Measurements on Co2MnSn (Fm-3m) find a formation enthalpy of -62.41 kJ/mol (powder, 298 K, high-temperature direct synthesis calorimetry). DFT (PBE) predicts that cubic Co-Mn-Sn compound Co2MnSn in Fm-3m has a formation enthalpy of -0.08 eV per atom.

DFT (r2SCAN) predicts that triclinic Zn2B2O5 in P-1 (no spin) has a formation enthalpy of -2.16 eV per atom.

DFT (r2SCAN) predicts that rhombohedral HfTa2W2C5 (hafnium tantalum tungsten carbide) in R-3m has a magnetic moment of 0.00 Bohr magnetons per atom.

Experimentally, CaTiO3 (α) has a formation enthalpy of -1658.5 kJ/mol (298 K). DFT (PBE) gives CaTiO3 in R-3 a formation enthalpy of -3.11 eV per atom.